Calculated properties

DFT-PBEsol run on Ag1 Rh2 Ru1 (P3m1) finished: density of states within about 0.2 eV of the Fermi level = 1.341 states/eV per atom, mean Fermi velocity = 3.011 10⁵ m/s, Drude plasma energy (mean over directions) = 5.834 eV, Drude plasma energy (in the basal plane) = 6.450 eV, Drude plasma energy (along c) = 4.348 eV, resistivity times mean free path, ρλ (mean over directions) = 6.383 10⁻¹⁶ Ω m²
DFT (LDA) run on iridium dioxide (IrO2) (P4_2/mnm), pressure: 3 GPa finished: density of states within about 0.2 eV of the Fermi level = 0.448 states/eV per atom
DFT-PBEsol run on NaTl-type LiZn (Fd-3m), shear strain of +1.8% between the [001] and [110] directions finished: density of states within about 0.2 eV of the Fermi level = 0.305 states/eV per atom, mean Fermi velocity = 10.14 10⁵ m/s, Drude plasma energy (mean over directions) = 7.955 eV, resistivity times mean free path, ρλ (mean over directions) = 8.306 10⁻¹⁶ Ω m², energy relative to the unstrained cell = 0.613 meV/atom, shear stress = 0.878 GPa
DFT-r2SCAN run on W (Im-3m) finished: density of states within about 0.2 eV of the Fermi level = 0.390 states/eV per atom, mean Fermi velocity = 8.568 10⁵ m/s
DFT (LDA) run on Ag1 Al1 (P-3m1) (remark: doubtful) finished: density of states within about 0.2 eV of the Fermi level = 0.243 states/eV per atom
DFT-PBE run on ditantalum silicide (Ta2Si) (I4/mcm), biaxial ε∥ = +2%, (110) plane finished: density of states within about 0.2 eV of the Fermi level = 0.575 states/eV per atom, energy relative to the unstrained cell = 15.39 meV/atom, mean in-plane stress, positive in tension = 7.407 GPa
revPBE run on antifluorite dimagnesium stannide (Fm-3m), pressure: 3 GPa (remark: doubtful) finished: density of states within about 0.2 eV of the Fermi level = 0.059 states/eV per atom
LDA (VWN) run on ZrWN (P3m1), on the lattice of ZrWC finished: density of states within about 0.2 eV of the Fermi level = 0.386 states/eV per atom, mean Fermi velocity = 5.817 10⁵ m/s
DFT-PBEsol run on cubic antiperovskite MgCNi3 finished: density of states within about 0.2 eV of the Fermi level = 0.868 states/eV per atom, Drude plasma energy (mean over directions) = 3.361 eV, resistivity times mean free path, ρλ (mean over directions) = 11.18 10⁻¹⁶ Ω m²; vs measured: plasma energy = 2.11 eV (polycrystal, 300 K, Drude-Lorentz fit to infrared conductivity)
DFT-PBE run on L12 PtCu3, uniaxial ε_[001] = +2.4%, ε⊥ = 0 finished: density of states within about 0.2 eV of the Fermi level = 0.444 states/eV per atom, mean Fermi velocity = 5.175 10⁵ m/s
DFT-PBE run on thallium metal (Tl) (P6_3/mmc), pressure: 0.5 GPa finished: density of states within about 0.2 eV of the Fermi level = 0.437 states/eV per atom, mean Fermi velocity = 10.84 10⁵ m/s
DFT-PBEsol run on Nb2CS MAX phase (P6_3/mmc) finished: density of states within about 0.2 eV of the Fermi level = 0.417 states/eV per atom
DFT-r2SCAN run on copper dialuminide (CuAl2) (P-3m1) finished: density of states within about 0.2 eV of the Fermi level = 0.253 states/eV per atom, Drude plasma energy (mean over directions) = 7.706 eV, Drude plasma energy (in the basal plane) = 8.427 eV, Drude plasma energy (along c) = 6.010 eV, resistivity times mean free path, ρλ (mean over directions) = 10.09 10⁻¹⁶ Ω m², resistivity times mean free path, ρλ (in the basal plane) = 8.807 10⁻¹⁶ Ω m²
PW91 run on Ge1 Hf2 (I4/mcm), biaxial ε∥ = +1.5%, (001) plane finished: density of states within about 0.2 eV of the Fermi level = 0.400 states/eV per atom
LAK run on NbRuNiSi2 (I-4m2), on the lattice of ZrRuNiSi2 finished: density of states within about 0.2 eV of the Fermi level = 0.497 states/eV per atom
DFT-r2SCAN run on Ge2Sn (I41/amd) finished: density of states within about 0.2 eV of the Fermi level = 0.042 states/eV per atom
PBE+SOC run on C2 Mo1 Ta1 (P-3m1), at the lattice parameters of MoVC2 finished: density of states within about 0.2 eV of the Fermi level = 0.525 states/eV per atom, mean Fermi velocity = 4.148 10⁵ m/s
DFT-PBEsol run on Li (Im-3m) finished: density of states within about 0.2 eV of the Fermi level = 0.480 states/eV per atom, mean Fermi velocity = 8.381 10⁵ m/s, Drude plasma energy (mean over directions) = 6.719 eV, resistivity times mean free path, ρλ (mean over directions) = 9.412 10⁻¹⁶ Ω m²; vs measured: plasma energy = 6.4 eV (by fitting optical data)
DFT (LDA) run on Mo1 W2 (P-3m1) finished: density of states within about 0.2 eV of the Fermi level = 0.509 states/eV per atom, mean Fermi velocity = 7.838 10⁵ m/s
DFT-PBEsol run on molybdenum monophosphide (MoP) (P-6m2), pressure: 8 GPa finished: density of states within about 0.2 eV of the Fermi level = 0.358 states/eV per atom, mean Fermi velocity = 6.663 10⁵ m/s, Drude plasma energy (mean over directions) = 5.742 eV, Drude plasma energy (in the basal plane) = 5.430 eV, Drude plasma energy (along c) = 6.322 eV, resistivity times mean free path, ρλ (mean over directions) = 10.81 10⁻¹⁶ Ω m²
DFT-PBE run on Al1 As2 Ga1 (R-3m) finished: density of states within about 0.2 eV of the Fermi level = 0.500 states/eV per atom, mean Fermi velocity = 7.395 10⁵ m/s
DFT (LDA) run on Pt1 Ti3 (Pm-3n) finished: density of states within about 0.2 eV of the Fermi level = 1.157 states/eV per atom
DFT-PBE run on Cu (Fm-3m), +3% uniaxial strain along [111] finished: density of states within about 0.2 eV of the Fermi level = 0.294 states/eV per atom, mean Fermi velocity = 11.23 10⁵ m/s, Drude plasma energy (mean over directions) = 9.023 eV, Drude plasma energy (in the basal plane) = 9.044 eV, Drude plasma energy (along c) = 8.980 eV, resistivity times mean free path, ρλ (mean over directions) = 6.830 10⁻¹⁶ Ω m²; vs measured: unstrained Cu (Fm-3m): plasma energy = 8.76 eV (Drude fit to optical data), plasma energy = 9.04 eV (unscreened Drude value)
DFT-PBE run on α-MoB2 (P6/mmm), at 10 GPa finished: density of states within about 0.2 eV of the Fermi level = 0.479 states/eV per atom, mean Fermi velocity = 6.611 10⁵ m/s
DFT (LDA) run on trimolybdenum silicide (Mo3Si) (Pm-3n), at the lattice parameters of V3Si finished: density of states within about 0.2 eV of the Fermi level = 0.425 states/eV per atom
optB86b-vdW run on hexagonal close-packed osmium, biaxial ε∥ = -0.8%, (0001) plane finished: density of states within about 0.2 eV of the Fermi level = 0.602 states/eV per atom, mean Fermi velocity = 7.942 10⁵ m/s, Drude plasma energy (mean over directions) = 8.611 eV, Drude plasma energy (in the basal plane) = 8.150 eV, Drude plasma energy (along c) = 9.465 eV, resistivity times mean free path, ρλ (mean over directions) = 5.433 10⁻¹⁶ Ω m²
DFT-PBE run on hexagonal hafnium diboride, [0001] axis strained uniaxially by -2.4% finished: density of states within about 0.2 eV of the Fermi level = 0.107 states/eV per atom, energy relative to the unstrained cell = 7.794 meV/atom, uniaxial stress, positive in tension = -10.20 GPa
DFT-PBE run on cubic ReO3 (Pm-3m), at 5 GPa finished: density of states within about 0.2 eV of the Fermi level = 0.211 states/eV per atom, mean Fermi velocity = 8.922 10⁵ m/s
DFT-PBEsol run on rock-salt scandium monoantimonide, pressure: 3 GPa finished: density of states within about 0.2 eV of the Fermi level = 0.186 states/eV per atom, mean Fermi velocity = 7.126 10⁵ m/s, shear modulus (Hill average) = 39.78 GPa, Young's modulus (Hill average) = 103.0 GPa, elastic constant C11 = 199.0 GPa, elastic constant C12 = 26.11 GPa
DFT-PBEsol run on Al5 Rh1 W2 (P4/mmm) finished: density of states within about 0.2 eV of the Fermi level = 0.639 states/eV per atom, shear modulus (Hill average) = 75.98 GPa, Young's modulus (Hill average) = 198.8 GPa, elastic constant C11 = 243.6 GPa, elastic constant C12 = 167.8 GPa, elastic constant C13 = 115.1 GPa
WC run on ScPt2In (Fm-3m) finished: density of states within about 0.2 eV of the Fermi level = 0.459 states/eV per atom, mean Fermi velocity = 7.436 10⁵ m/s
DFT-PBEsol run on CsCl-type cobalt monoaluminide, pressure: 3 GPa finished: density of states within about 0.2 eV of the Fermi level = 0.388 states/eV per atom, mean Fermi velocity = 2.979 10⁵ m/s, shear modulus (Hill average) = 125.0 GPa, Young's modulus (Hill average) = 312.4 GPa, elastic constant C11 = 321.3 GPa, elastic constant C12 = 150.5 GPa; vs measured: CoAl (B2, Pm-3m) at ambient pressure: Young's modulus = 294 GPa